DFT results

PBEsol gives yttrium zinc aluminum carbide (Y₂ZnAlC) (P4/mmm, No. 123) a D(E) averaged from about 0.2 eV below to about 0.2 eV above E_F of 0.647 states/eV per atom, a Hill shear modulus of 64.88 GPa, a Young's modulus E in the Hill approximation of 158.4 GPa, a single-crystal elastic constant C11 of 198.8 GPa, a single-crystal elastic constant C12 of 25.05 GPa and a single-crystal elastic constant C13 of 50.68 GPa.
HSE06 gives intermetallic WMoIrCo (Pmmm, No. 47) (remark: without LO-TO splitting) a highest Γ-point phonon frequency of 238 cm⁻¹.
PET-OMAD-S+D3(BJ) (machine-learned potential) predicts that GaAl2P2Sb (Imm2) has a wavenumber of the lowest-lying optical phonon at the Brillouin zone centre (negative if imaginary) of 64.68 cm⁻¹, a directionally averaged lattice thermal conductivity κ_L at 300 K of 21.50 W m⁻¹ K⁻¹ and an average κ_L at 300 K (isotopically pure) of 21.86 W m⁻¹ K⁻¹.
mTASK predicts that ordered BaSe₀.₂₅Te₀.₇₅ (Pmmm, No. 47) (at 1.5 GPa) has a computed direct gap E_g,dir of 3.344 eV.
HSE06 gives YNi₂GeAs (Fmm2, No. 42) a D(E) averaged from about 0.4 eV below to about 0.4 eV above E_F of 0.327 states/eV per atom.
PBEsol gives Y₂GeSe (R3̄m, No. 166) a D(E) averaged from about 0.4 eV below to about 0.4 eV above E_F of 0.277 states/eV per atom.
r2SCAN gives AlInPSb (Cm, No. 8) a volume per atom of 27.0 Å3/atom.
r²SCAN+SOC gives LaGa6Zn (P4/mmm) an E_f of -0.37 eV atom⁻¹.
r2SCAN gives ZnSnSb₂ (zinc tin antimonide) (R3m, No. 160) an E_f of -0.08 eV atom⁻¹.
HSE06 gives intermetallic SrYZn₄ (Immm, No. 71) (remark: without LO-TO splitting) a highest Γ-point phonon frequency of 175 cm⁻¹.
HSE06 gives CrB₄ (chromium tetraboride) (Immm, No. 71) (+0.8% (001) biaxial strain) a volume per atom of 7.3 Å3/atom. Experiment gives unstrained CrB4 (Immm) a volume of 7.45 Å³/atom (diffraction).
PET-OMat-S+D3(BJ) (machine-learned potential) predicts that ordered WS₁.₅Te₀.₅ (P3m1, No. 156) (uniaxial strain ∥ [112̄0]: +2%) (remark: without LO-TO splitting) has a highest Γ-point phonon frequency of 420 cm⁻¹.